Task: estimate the r²SCAN result for Ti2PSe2 in No. 186.
Answer: enthalpy of formation -1.3 eV atom⁻¹

Q: What does r2SCANh give for In4Se5S in No. 12?
A: The enthalpy of formation is -0.6 eV atom⁻¹.

Q: What does r2SCAN+rVV10 give for La2PbBi in No. 141?
A: The enthalpy of formation is -1.0 eV atom⁻¹.

Task: estimate the r²SCAN result for MgMn4N5 in No. 87.
Answer: enthalpy of formation -0.7 eV atom⁻¹

Task: estimate the HSE06 result for TiGeO4 in I41md.
Answer: enthalpy of formation -2.4 eV atom⁻¹

Task: estimate the r2SCAN+rVV10 result for LiCdAlF6 in P6322.
Answer: enthalpy of formation -3.3 eV atom⁻¹

Task: estimate the r²SCAN result for Gd2VO2Se2 in No. 166.
Answer: enthalpy of formation -2.7 eV atom⁻¹

Q: What does r²SCAN give for LiBaAl3N4 in P-1?
A: The enthalpy of formation is -1.3 eV atom⁻¹.

Q: What does r2SCAN+rVV10 give for LiAgSiTe3 in No. 9?
A: The enthalpy of formation is -0.3 eV atom⁻¹.

Q: What does PBEsol give for BaZr4Re3Bi in No. 129?
A: The enthalpy of formation is -0.4 eV atom⁻¹.

Task: estimate the r²SCAN result for BaRuSi in P4/nmm.
Answer: enthalpy of formation -0.6 eV atom⁻¹

Task: estimate the SCAN result for MgZn2Be2Te5 in No. 119.
Answer: enthalpy of formation -0.5 eV atom⁻¹

Task: estimate the r²SCAN result for CaAu2HfO4 in No. 10.
Answer: enthalpy of formation -2.2 eV atom⁻¹

Q: What does r2SCAN+rVV10 give for NaMoAs in No. 11?
A: The enthalpy of formation is -0.4 eV atom⁻¹.

Task: estimate the r²SCAN result for Zr5Si3C in No. 193.
Answer: enthalpy of formation -0.9 eV atom⁻¹

Task: estimate the r²SCAN result for VRuPd in P4/nmm.
Answer: enthalpy of formation -0.2 eV atom⁻¹

Q: What does r²SCAN give for Hf2Nb3AlSi2As in No. 62?
A: The enthalpy of formation is -0.7 eV atom⁻¹.

Q: What does r2SCAN+rVV10 give for Ba2PaAs3 in No. 12?
A: The enthalpy of formation is -1.4 eV atom⁻¹.

Task: estimate the r2SCANh result for β-Bi2O3.
Answer: enthalpy of formation -1.2 eV atom⁻¹
Experimentally, Bi2O3 (P21/c) has a formation enthalpy of -570.7 kJ/mol (298 K, Kubaschewski thermochemical tables).

Q: What does r²SCAN give for Nb3WIr2Pt6 in No. 5?
A: The enthalpy of formation is -0.6 eV atom⁻¹.

Q: What does r²SCAN give for LaCo7Hg2 in No. 160?
A: The enthalpy of formation is 0.1 eV atom⁻¹.

Task: estimate the r2SCAN+rVV10 result for LiRa2BiSe in P63/mmc.
Answer: enthalpy of formation -1.5 eV atom⁻¹

Q: What does r2SCANh give for NaBiS2 in C2/c?
A: The enthalpy of formation is -0.9 eV atom⁻¹.

Q: What does r2SCAN+rVV10 give for Sr10Sb2Te7 in No. 63?
A: The enthalpy of formation is -1.8 eV atom⁻¹.

Q: What does r²SCAN give for Ni2SiP in No. 61?
A: The enthalpy of formation is -0.5 eV atom⁻¹.

Task: estimate the r2SCAN+rVV10 result for In4W6N9 in P-62m.
Answer: enthalpy of formation -0.4 eV atom⁻¹

Q: What does r²SCAN give for Cs2SnF4 in I4/mmm?
A: The enthalpy of formation is -2.7 eV atom⁻¹.

Q: What does r²SCAN give for CaMg2Zr3N6 in No. 160?
A: The enthalpy of formation is -1.6 eV atom⁻¹.

Task: estimate the HSE06 result for LiCu7Mo3O16(ClO4) in No. 6.
Answer: enthalpy of formation -1.1 eV atom⁻¹

Task: estimate the r²SCAN result for SrY2Sc2HfO6(O2)3 in Cm.
Answer: enthalpy of formation -3.1 eV atom⁻¹

Task: estimate the r²SCAN result for Mg4As2Te in No. 119.
Answer: enthalpy of formation -0.8 eV atom⁻¹

Task: estimate the PBEsol result for NaCuO2 in No. 12.
Answer: enthalpy of formation -1.0 eV atom⁻¹